1. WMo2TiSe8 (space group P3m1), +2.4% uniaxial strain along [11-20]: r²SCAN+D3(BJ) avg. transverse strain ε_T -0.519 %
2. FeCoNi6B4 (space group Amm2), at 12 GPa: GGA-PBEsol cell volume per atom 8 Å³ per atom
3. LaScP₂ (space group R-3m, #166): WC average DOS within approximately ±0.2 eV of the Fermi level 0.143 states/eV per atom
4. SnC (space group Imm2): vdW-DF2 average DOS within approximately ±0.2 eV of the Fermi level 0.236 states/eV per atom
5. Ge₂S₃H₂ (space group R-3, #148), -0.75% biaxial strain in the (0001) plane: rev-vdW-DF2 E_strain 0.242 meV/atom, average in-plane stress (σ_xx + σ_yy)/2 (tensile > 0) -0.150 GPa
6. Al₅As₄P (space group I-4, #82): HSE theoretical density 3.461 g/cc, mean nearest-neighbour (NN) spacing 2.416 Å, lattice constant a 8.908 Å, c-axis lattice parameter 5.630 Å, avg. NN distance at the P site (4 neighbors) 2.381 Å
7. wurtzite InSb, +3.38% shear strain between [11-20] and [0001]: r²SCAN mean nearest-neighbour (NN) spacing 2.830 Å, minimum distance from Sb to its nearest neighbors 2.830 Å, maximum distance from Sb to its first-shell neighbors 2.847 Å
8. Sr₃LiPd₃ (space group Cmcm, #63), +1.8% shear strain between [010] and [100]: HSE calculated electronic band gap 0.0 eV
9. In2Al3PAs4 (space group Imm2), +2% biaxial strain in the (001) plane: evGW@r²SCAN calculated electronic band gap 1.9 eV
10. Al₆AsN₅ (space group P31m, #157): SevenNet-l3i5 (machine-learned potential) bulk modulus K 163 GPa
11. NaSrHfBiO₆ (space group F-43m, #216): r²SCAN (remark: doubtful) mean nearest-neighbour (NN) spacing 2.217 Å, avg. NN distance at the Hf site (6 neighbors) 2.042 Å
12. Ba₄Zr₃O₁₀ (space group I4/mmm, #139), at 4 GPa: r²SCAN ΔV/V -2.658 %
13. Nb₃VAu₂ (space group P1, #1): vdW-DF3-opt1 average DOS within approximately ±0.2 eV of the Fermi level 0.693 states/eV per atom
14. Mn₂CoGa₃ (space group P4/mmm, #123): r²SCAN cell volume per atom 13 Å³ per atom
15. cubic BaTiO3 (space group Pm-3m): r²SCAN formation energy from the elements -3.4 eV per atom; vs measured: BaTiO3 (P4mm): formation enthalpy = -1660 kJ/mol (298 K, Barin's thermochemical tables)
16. ZnWSe₄ (space group P2/c, #13): GGA-PBEsol mean first-shell distance at the Se site 2.506 Å
17. NaLi₃H₄Se₄ (space group P2, #3): HSE calculated E_g^dir 3.834 eV
18. C₆H₃F₃ (space group C2/c, #15): r²SCAN+D4 cell volume per atom 11 Å³ per atom; vs measured: volume = 11.65 Å³/atom (233 K, diffraction)
19. CoNiSi₂ (space group Pmc2₁, #26), +1% biaxial strain in the (001) plane: r²SCAN maximum distance from Si to its first-shell neighbors 2.596 Å, strain along the (001) plane normal -0.812 %
20. Ca₂MgPd₄Ga₃ (space group P-4m2, #115): rMS-RPBEl (remark: doubtful: it includes the strain energy of another functional's geometry) formation energy from the elements -0.7 eV per atom
21. L11 PtCu (space group R-3m): r²SCAN bulk modulus K 219 GPa
22. Ni₂Se₃ (space group R-3, #148), -0.5% biaxial strain in the (0001) plane: WC average DOS within approximately ±0.2 eV of the Fermi level 0.603 states/eV per atom
23. ZrSiC₂ (space group Pmm2, #25): LDA average DOS within approximately ±0.2 eV of the Fermi level 0.402 states/eV per atom
24. VAu (space group P2₁/m, #11): GGA-PBEsol (remark: doubtful) Fermi velocity averaged over the Fermi surface 3.191 10⁵ m/s
25. PbMg₂Se₂Te (space group P3m1, #156): HSE calculated electronic band gap 1.1 eV
26. BiIn2YTe6 (space group Cm), on the lattice of BiIn2SbTe6: HSE06+D3(BJ) calculated electronic band gap 0.7 eV
27. In₃GaAl₆As₆Sb₄ (space group C2, #5), +1% uniaxial strain along [100]: HSE lattice constant a 6.059 Å, lattice parameter b 29.90 Å, c-axis lattice parameter 5.980 Å, theoretical density 4.638 g/cc, mean nearest-neighbour (NN) spacing 2.564 Å, minimum distance from Al to its nearest neighbors 2.500 Å
28. IrCo (space group Pm-3m, #221), on the lattice of IrAl: LDA net magnetization 1.0 μB per atom
29. HfTi₅Ga₄ (space group P4/m, #83): LDA average DOS within approximately ±0.2 eV of the Fermi level 1.137 states/eV per atom
30. CS₂ (space group P4₂/mnm, #136), at 2 GPa: PET-OMat-S+D3(BJ) (machine-learned potential) cell volume per atom 22 Å³ per atom
31. BaReF₆ (space group R-3m, #166): TM net magnetization 0.4 μB per atom
32. ZnCdHg3S2Te3 (space group Pm), -0.5% biaxial strain in the (001) plane: GGA-PBEsol E_strain 0.432 meV/atom, average in-plane stress (σ_xx + σ_yy)/2 (tensile > 0) -0.408 GPa